DFT results

AlV4S8 [F-43m] by DFT (LDA) => atomic volume 16.1 Å³ per atom
lanthanum tetraboride [P4/mbm, #127] by PET-OMat (a learned potential that was trained on PBE), at its own relaxed structure and not DFT's => atomic volume 11.1 Å³ per atom; vs observed: volume 11.21 Å³/atom (diffraction)
B2 GaRu by LAK => atomic volume 14.0 Å³ per atom; vs observed: volume 13.64 Å³/atom (diffraction)
spinel manganese thiochromite by RPBE => atomic volume 18.9 Å³ per atom; vs observed: volume 18.45 Å³/atom (diffraction)
ytterbium hexaboride [Pm-3m, #221] by SCAN => atomic volume 9.8 Å³ per atom
hP12-tungsten diboride [P6_3/mmc, #194] by MS2 => atomic volume 9.0 Å³ per atom; vs observed: volume 8.91 Å³/atom (diffraction)
marcasite-type ruthenium diphosphide [Pnnm, #58] by optB88-vdW => atomic volume 14.9 Å³ per atom; vs observed: volume 14.42 Å³/atom (diffraction)
lead tetraborate [Pmn2_1, #31] by vdW-DF2 => atomic volume 9.1 Å³ per atom; vs observed: volume 8.58 Å³/atom (293 K, diffraction)